Relaxed structures from a DFT study of Ba on Zn's site in ZnInGaO4 (R3m)

They can include metastable forms and reference structures, such as a clean host or a free molecule. Learned potentials proposed many of the starting structures, and made any amorphous part.

A periodic cell (BaGa9In9O36Zn8), relaxed in HSE06:
63
Lattice="-4.966 -8.6013 0 4.966 -8.6013 0 -1.6553 -4.7785 8.5883" pbc="T T T"
Zn -0.011 -11.464 0.034
Zn 0.011 -5.744 0.012
O 1.683 -6.709 0.545
O -1.653 -12.443 0.57
O 1.668 -12.446 0.58
O 0.005 -9.557 0.568
O -1.672 -6.691 0.557
O -0.009 -3.809 0.559
O 0.019 -14.954 0.69
O 2.999 -9.767 0.698
O -3.05 -9.713 0.661
O 0.003 -17.215 2.478
Ga -1.652 -12.433 2.549
Ga 1.643 -12.423 2.503
O -3.285 -11.498 2.541
O -0.022 -11.458 2.454
O -1.622 -8.611 2.534
Ga -1.637 -6.723 2.512
Ga 1.669 -6.7 2.533
O 0.021 -5.751 2.503
Ga 0.035 -3.829 2.511
Ga -0.01 -15.259 2.557
O -1.691 -14.328 2.586
Ga -3.262 -9.59 2.567
Ga 0.003 -9.56 2.552
Ga 3.266 -9.576 2.561
O 1.623 -8.577 2.581
O 1.698 -14.344 2.661
O 3.334 -11.513 2.664
O -4.844 -12.415 4.427
O 1.528 -12.361 4.41
O -1.606 -6.8 4.427
O -1.648 -18.098 4.477
O -3.268 -15.319 4.502
O -0.05 -15.341 4.476
O -1.627 -12.428 4.516
O -3.312 -9.557 4.498
O 0.012 -9.582 4.514
In 1.638 -14.357 5.291
In 3.315 -11.45 5.288
In 0.043 -5.76 5.386
In 0.009 -17.211 5.592
In -1.653 -14.335 5.582
In -3.29 -11.476 5.551
In -0.001 -11.47 5.592
In -1.641 -8.614 5.553
In 1.653 -8.607 5.584
O -1.667 -4.774 6.087
O -1.647 -16.253 6.637
O -3.333 -13.387 6.604
O 0.051 -13.411 6.588
O -4.99 -10.548 6.569
O -1.662 -10.507 6.635
O 1.704 -10.544 6.585
O -3.293 -7.61 6.574
O -0.007 -7.624 6.606
Ba 3.273 -13.385 8.408
Zn -4.933 -10.47 8.528
Zn 1.639 -10.461 8.549
Zn -3.346 -7.715 8.531
Zn -4.919 -16.301 8.572
Zn -3.25 -13.394 8.573
Zn -0.066 -13.399 8.554
